Computed values

At the LDA level, CaSn2O5 [Cmcm] shows a formation energy of -2.35 eV atom⁻¹. According to PBE, cubic KPdIn [F4̄3m] has a calculated E_gap of 0.00 eV. According to r2SCAN+rVV10, B1 CsF (at 2 GPa) has a hole conductivity effective mass (directional harmonic mean) of 1.660 m_0. According to LAK, LuAlO3 [R3c] (+1.6% biaxial strain in the (0001) plane) has a CBM effective mass of 0.39 m_0. In experiments on unstrained PdSe (B34, P42/m), a = 6.73, c = 6.91 Å. In experiments on unstrained PdSe (P42/m), the density is 7.8 g/cm³. According to PBEsol, PdSe [P42/m] (+2% uniaxial strain along [100]) has a c-axis length of 6.884 Å, a volumetric mass density of 7.850 g/cm3, a mean nearest-neighbour (NN) spacing of 2.436 Å, a shortest Pd–X distance (X in the first shell) of 2.428 Å, a longest Pd–neighbour distance in the first coordination sphere of 2.464 Å and an average lateral strain of -0.766 %. When unstrained CrSb (P63/mmc) is measured, the volume is 19.88 Å³/atom (diffraction). According to PET-OMat-S (machine-learned potential), NiAs-type CrSb [P6₃/mmc] (+1% uniaxial strain along [11-20]) has an atomic volume of 20.6 A^3/atom. At the PBEsol level, monoclinic Ga₅Al₃As₂Sb₆ [Pm] (+2.4% uniaxial strain along [010], other dimensions held) shows a mean nearest-neighbour (NN) spacing of 2.585 Å, a shortest As–X distance (X in the first shell) of 2.491 Å and a longest As–neighbour distance in the first coordination sphere of 2.570 Å. In the lab, unstrained In6WO12 (rhombohedral, R-3) shows a = 9.48, c = 8.941 Å (powder, X-ray diffraction). At the PBEsol level, rhombohedral In₆WO₁₂ [R3̄] (+1.5% biaxial strain in the (0001) plane) shows an a-axis lattice constant of 9.643 Å, a c-axis length of 8.823 Å, a volumetric mass density of 7.465 g/cm3, a mean nearest-neighbour (NN) spacing of 2.035 Å, a shortest W–X distance (X in the first shell) of 1.935 Å and a longest W–neighbour distance in the first coordination sphere of 1.935 Å. At the PBEsol level, orthorhombic Li₂HOCl [Pnma] shows a calculated smallest valence-to-conduction band gap at the same k-point of 5.187 eV. At the MACE-MPA-0+D3(BJ) (machine-learned potential) level, hexagonal NaZnCO₃F [P6̄m2] (at 4 GPa) shows an atomic volume of 11.1 A^3/atom. At the HSE06 level, a sheet of PbSe shows an IP of 4.63 eV. According to PBEsol, orthorhombic InPO₄ [Cmmm] has a calculated smallest valence-to-conduction band gap at the same k-point of 1.021 eV.